DFT results

formula; symmetry; method; Eg (r2SCAN+SOC) [eV]; measured
langbeinite-type Rb2Cd2S3O12; -; r²SCAN + SOC; 4.76; -
Rb4CdSi2O7; P-1; r²SCAN + SOC; 2.90; -
SnS; P3m1; r²SCAN + SOC; 0.31; SnS (orthorhombic distorted rocksalt): band gap 1.1 eV
InGa3N4; P-43m; r²SCAN + SOC; 1.36; InGa3N4 (alloy, P63mc): band gap 2.55 eV (film, 105 nm, 295 K, optical transmission)